Compound	Space group	Case	Method	Remark	Result	experimental value
MgLi5	P-62m	-	HSE06	-	calculated Eg 0.00 eV	-
HgCr2O4	I41/amd	-	HSE06	-	volume 11.6 Å3/atom	HgCr2O4 (Fd-3m): volume = 11.53 Å³/atom (293 K, diffraction)
SrCuSF	P4/nmm	-3.6% uniaxial strain along [001]	MGGAC	-	median optical transition energy 7.329 eV	-
Rb2CaMgSb2	P-4m2	on the lattice of Rb2CaMgBi2	PET-OMat-S+D3(BJ) (machine-learned potential)	-	polycrystalline shear modulus in the Voigt-Reuss-Hill approximation 11.41 GPa; modulus of elasticity (Hill average) 27.84 GPa; elastic modulus C11 37.12 GPa; elastic modulus C12 6.43 GPa; elastic modulus C13 9.58 GPa; elastic modulus C33 25.32 GPa	-
TiRh3	Pm-3m	ε_biax = +1.2% in the (110) plane	MVS	doubtful: the k-mesh, or the interpolation on it, may be too coarse	electronic density of states near the Fermi level (within about 0.2 eV) 0.964 states/eV per atom	-
ordered NaCdGe0.5Sn0.5	P-6m2	in the Na2Zn2GeSn lattice	HSE06	-	electronic density of states near the Fermi level (within about 0.2 eV) 0.240 states/eV per atom	-
PdLi4	Immm	-	PBEsol	-	electronic density of states near the Fermi level (within about 0.2 eV) 0.342 states/eV per atom; polycrystalline shear modulus in the Voigt-Reuss-Hill approximation 12.48 GPa; modulus of elasticity (Hill average) 32.87 GPa; isotropic Poisson ratio (VRH) 0.317; polycrystalline P-wave velocity 4.049 km/s; polycrystalline transverse sound velocity 2.097 km/s	-
Au5In2Sn2	P-3m1	-	PBEsol	-	electronic density of states near the Fermi level (within about 0.2 eV) 0.347 states/eV per atom	-
CaTl2As2	P6_3/mmc	-	LAK	-	calculated Eg 0.00 eV	-
YLu2Au3	P4/mmm	-	LAK	doubtful	589 nm extinction coefficient 2.448	-
C16H11BrO	P2_1/c	under an applied pressure of 2 GPa	rVV10	doubtful: the cell isn't fully relaxed	calculated minimum direct band gap 1.707 eV	-
Ca3SnO5	I4/mcm	-	mBJ	-	hole effective mass mh* harmonically averaged over directions 2.886 m_e	-
Mg4NiPdGe2	P-6m2	in the Mg4PtPdGe2 lattice	r2SCAN	-	nearest-neighbor distance averaged over all atoms 2.658 Å; avg. NN distance at the Ni site (11 neighbors) 2.772 Å	-
Ag3Rh3Ir6Al4	Cm	in the Ag3Rh3Co6Al4 lattice	LDA	-	electronic density of states near the Fermi level (within about 0.4 eV) 0.769 states/eV per atom	-
copper(I) chromite (CuCrO2)	P6_3/mmc	up-up-down-down spin configuration	r2SCAN	-	maximum spin magnetic moment on a single atom 2.751 μB; relative energy (ferromagnetic start = 0) -0.128 meV per Cr atom	CuCrO2 (R-3m): ordered moment = 2.8 μB (single crystal, for Cr, 5 K, neutron diffraction)
Ba2AlSiP	P2_1/m	-	r2SCAN	-	polycrystalline transverse sound velocity 2.047 km/s; ΘD (elastic) 212.7 K	-